Sn$_2$S$_3$Se (P3m1, #156), +0.5% (0001) biaxial strain | PBE+D3(BJ) | electron band mass: 0.35 mₑ
h-boron nitride, -3% strain applied along the [1$\bar{1}$00] axis | optB88-vdW | cell volume per atom: 9 A^3/atom; vs experiment: unstrained BN (P63/mmc): volume 9.04 Å³/atom (diffraction)
InGaTe$_3$ (P6$_3$/mmc, #194) | r2SCAN meta-GGA | D$_{calc}$: 5.840 g/cm^3 | mean nearest-neighbour (NN) spacing: 2.836 Å | unit-cell parameter a: 4.553 Å | cell parameter along the c axis: 17.97 Å | average Te-site bond length (first coordination sphere): 2.917 Å
FeSbO4 (F222) | DFT (PBEsol) | net magnetization: 0.0 Bohr magnetons per atom
scandium orthoaluminate (ScAlO$_3$) (R$\bar{3}$c, #167) | DFT (PBE) | D$_{calc}$: 4.104 g/cm^3 | mean nearest-neighbour (NN) spacing: 1.930 Å | unit-cell parameter a: 5.165 Å | cell parameter along the c axis: 12.60 Å | mean distance d$_{avg}$ of the 6 nearest atoms from the Al site: 1.902 Å; vs experiment: ScAlO3 (perovskite, Pnma): density 4.28 g/cm³
Mo$_6$Fe$_7$Co$_4$C$_5$ (C2/m, #12) | DFT (PBE) | cell volume per atom: 11 A^3/atom
HfTa (R$\bar{3}$m, #166) | r2SCAN+rVV10 (remark: doubtful: it includes the strain energy of another functional's geometry) | ΔH$_f$: 0.2 eV/atom
Al2AsGaInSb3 (Pm) | DFT (PBEsol) (remark: doubtful: the gap is so narrow that the bands may be crossed or inverted) | calculated smallest direct gap: 0.044 eV
NaLiTa2O6 (R3) | DFT (PBEsol) (remark: doubtful: the result may have an error that comes from the set-up or the analysis) | average Ta-site bond length (first coordination sphere): 1.971 Å
SbAlO3 (P4mm), at 2 GPa | rSCAN | direction-averaged hole mass m$_h$ (harmonic mean): 0.435 mₑ
zirconium titanate (ZrTiO$_4$) (I$\bar{4}$m2, #119) | DFT (PBE) | cell volume per atom: 13 A^3/atom
Ge$_5$SnN$_8$ (Pm, #6) | DFT (PBE) | mean distance d$_{avg}$ of the 4 nearest atoms from the Sn site: 2.007 Å
B20 nickel monosilicide, +2% strain applied along the [001] axis | vdW-DF-cx | density of states within about 0.2 eV of the Fermi energy: 0.331 states/eV per atom
Pb$_2$ZrRuO$_6$ (P4/mmm, #123) | DFT (PBE) | density of states within about 0.2 eV of the Fermi energy: 0.297 states/eV per atom | spin polarisation near the Fermi level: -53.16 % | maximum local spin moment: 1.437 μB
YScIn2N4 (Pmm2) | DFT (PBE) | G$_H$: 89.77 GPa | VRH Young's modulus: 227.8 GPa | VRH Poisson's ratio: 0.269 | longitudinal acoustic velocity (polycrystalline average): 6.536 km/s | transverse acoustic velocity v$_T$ in polycrystalline form: 3.676 km/s
SnWO$_5$ (I4mm, #107) | DFT (PBE) | cell volume per atom: 19 A^3/atom